Computed values

Ca2Rh3As (space group R-3m) by r2SCAN-L -> average volume per atom 18 Å^3/atom
CoNiSn4 (space group R-3m) by BEEF-vdW -> average volume per atom 21 Å^3/atom
Al6Si5 (space group R-3c), -0.8% biaxial strain in the (0001) plane by r2SCAN+D3(BJ)-ATM -> average volume per atom 19 Å^3/atom
PbWF6 (space group P312) by r2SCAN+SOC -> average volume per atom 17 Å^3/atom
YNi3ZnAl (space group P2/m) by MACE-MPA-0 (machine-learned potential) -> average volume per atom 15 Å^3/atom
AgAlSeS (space group Cc) by LAK -> average volume per atom 24 Å^3/atom
CoRhSi4 (space group I422) by PBEsol -> average volume per atom 13 Å^3/atom
Zr3S3Se2Te (space group P3m1) by BEEF-vdW -> average volume per atom 27 Å^3/atom
Si2GeSn (space group R3m), +2.4% biaxial strain in the (0001) plane by PET-MAD-S 1.6 (machine-learned potential) -> average volume per atom 25 Å^3/atom
Ti2N2S (space group P-3m1) by r2SCAN -> average volume per atom 12 Å^3/atom
MoB (molybdenum monoboride) (space group I41/amd) by HSE06 -> average volume per atom 10 Å^3/atom [experiment: volume 10.23 Å³/atom (diffraction)]
BaPtZn2Sn (space group I4mm) by HSE06 -> average volume per atom 24 Å^3/atom